Simulation summary

## trigonal HgZn3S2Te2 (P3m1, No. 156)
Stillinger-Weber (force field) results
Hill-averaged shear modulus G_H: 28.72 GPa
VRH Young's modulus: 77.42 GPa
single-crystal elastic constant C11: 140.8 GPa
single-crystal elastic constant C12: 76.69 GPa
single-crystal elastic constant C13: 57.58 GPa
single-crystal elastic constant C33: 110.3 GPa

## In2HfCl2Br4 (C2/m)
r2SCAN results
ΔE_f: -1.48 eV per atom

## rhombohedral Cu2SnCl6 (R-3, No. 148)
LDA results
lowest ω_opt(Γ) (< 0 if imaginary): 18.54 cm⁻¹

## monoclinic trihafnium tetranitride (Hf3N4) (C2/m, No. 12)
HSE06 results
calculated energy band gap: 1.93 eV
measured: Hf3N4 (I-43d): band gap 2.05 eV (soft X-ray absorption and emission spectroscopy)